tetragonal barium titanate (P4mm, tetragonal) by DFT (PBEsol) (remark: without LO-TO splitting) → highest Γ-point phonon frequency 514 cm^-1; vs experimental value: highest zone-centre phonon = 515 cm⁻¹ (single crystal, Raman)
MgPd$_{4}$Zn$_{2}$Ga (P4/mmm, tetragonal) by BEEF-vdW → average DOS within approximately ±0.4 eV of the Fermi level 0.316 states/eV per atom
D022 zirconium trialuminide by PET-OMat-S (machine-learned potential) → K$_{0}$ 100 GPa
CsTiI$_{3}$ (P6$_{3}$/mmc, hexagonal) by r2SCAN meta-GGA → average DOS within approximately ±0.2 eV of the Fermi level 0.765 states/eV per atom, spin polarization near E$_{F}$ 100 %, highest spin moment of any atom 1.605 μ_B
Mo$_{2}$ZnC (R-3m, rhombohedral) by r2SCAN+SOC → enthalpy of formation 0.02 eV atom⁻¹
Y$_{4}$Li$_{4}$Se$_{3}$STe$_{4}$ (Pm, monoclinic) by DFT (PBEsol) → lowest zone-centre optic mode frequency (negative when imaginary) 47.38 cm^-1
C20H12F2N4O4 (C2/c), +1.5% biaxial strain in the (100) plane, other dimensions held by HSE06+D3(BJ) → theoretical E$_{g}$ 2.53 eV
Ni$_{2}$In (Cmcm, orthorhombic), uniaxial [100] strain of +1.5% by r2SCAN meta-GGA → average DOS within approximately ±0.2 eV of the Fermi level 0.687 states/eV per atom, elastic strain energy 0.457 meV/atom, stress along the uniaxial loading direction (positive for tension) 0.823 GPa
CsHAs$_{2}$MoO$_{9}$ (P2$_{1}$/c, monoclinic) by DFT (PBEsol) (remark: without LO-TO splitting) → highest Γ-point phonon frequency 2521 cm^-1
MnGa (I-4m2, tetragonal) by TASK (remark: not the ground state) → net magnetization 0.00 μB/atom
MnFe3Co3Ni (Pmm2), on the lattice of MnFe3Pt3Ni by r2SCAN meta-GGA → average DOS within approximately ±0.2 eV of the Fermi level 0.868 states/eV per atom, spin polarization near E$_{F}$ -65.55 %, highest spin moment of any atom 3.795 μ_B
Ti$_{3}$MoRu$_{3}$Co (P4mm, tetragonal) by HSEsol → average DOS within approximately ±0.2 eV of the Fermi level 0.287 states/eV per atom, spin polarization near E$_{F}$ 11.19 %, highest spin moment of any atom 1.948 μ_B